vdW-DF-cx run on AlI3 [P21/c] finished: formation enthalpy = -0.6 eV/atom [experimental value: formation enthalpy = -75.2 kcal/mol (298 K)]
r2SCAN0 run on sillenite Bi12TiO20 finished: mean atomic volume = 16 Å^3/atom [experimental value: volume = 16.09 Å³/atom (293 K, diffraction)]
rVV10 run on CuFeSe2 [P-42m] (remark: in its own antiferromagnetic order) finished: magnetization M = 0.0 μB per atom
PBEsol run on EuF3 [Pnma] finished: a = 6.589 Å, lattice parameter b = 6.993 Å, c-axis length = 4.359 Å [experimental value: a = 6.623, b = 7.018, c = 4.396 Å (293 K, X-ray diffraction, on the paper's own axes)]